Y-Pd-Cu-Cd compound YPd4Cu2Cd in R-3m, rhombohedral; DFT-PBEsol; calculated E_g 0.00 eV
W-Co compound WCo3 in Pm-3n, cubic; PBEsol+DMFT; calculated E_g 0.00 eV
GeSi3C3Sn in P3m1, trigonal, -3% uniaxial strain along [0001], other dimensions held; GFN1-xTB (tight binding); calculated E_g 0.00 eV
Bi2WO6 (bismuth tungsten oxide) in Aea2, orthorhombic; DFT-PBEsol; calculated E_g 1.75 eV
ZnAl2Se4 in R-3m, +1% biaxial strain in the (0001) plane; r2SCAN+D4; calculated E_g 1.53 eV; vs expt.: unstrained ZnAl2Se4 (I-4): band gap 3.68 eV (single crystal, 10 K, direct, from A exciton series limit, E||c, excitonic reflection spectra)
Hf3SSe3Te2 in Cm, monoclinic; HSE06+D3(BJ); calculated E_g 0.44 eV
Sn2Pb2SSe3 in P3m1, trigonal, at 3 GPa; DFT-PBEsol; calculated E_g 0.36 eV
In5GaP2As4 in P4mm, tetragonal; MS0; calculated E_g 0.00 eV
TiSnTaS6 in R3, -0.8% biaxial strain in the (0001) plane; rVV10; calculated E_g 0.00 eV
MgGa2O4 in Pnma, +2.25% shear strain between [100] and [010]; M05; calculated E_g 5.74 eV
SnGa4S7 (tin gallium sulfide) in Pc, monoclinic, +2% biaxial strain in the (001) plane; optB86b-vdW; calculated E_g 2.04 eV; vs expt.: unstrained SnGa4S7 (Pc): band gap 3.1 eV
La3FeInS7 (lanthanum iron indium sulfide) in P6_3, hexagonal; PBEsol+DMFT (remark: not the ground state); calculated E_g 1.22 eV